First-principles data

Crystal; expt.; Theory; Long-wavelength refractive index; High-frequency dielectric constant ε∞; Real part of the complex refractive index at 589 nm; Δn(λ → ∞); 589 nm birefringence; Direct-transition absorption onset at α = 1 × 10⁴ cm⁻¹ [eV]
cadmium germanium phosphide chalcopyrite; refractive index = 3.15 (chalcopyrite, at 10600 nm), electronic permittivity = 9.85 (chalcopyrite), size of the birefringence = 0.0551 (at 850 nm, optically positive, prism); r2SCAN shifted to the HSE06 gap; 3.17; 10.1; 3.77; 0.008; 0.031; 1.88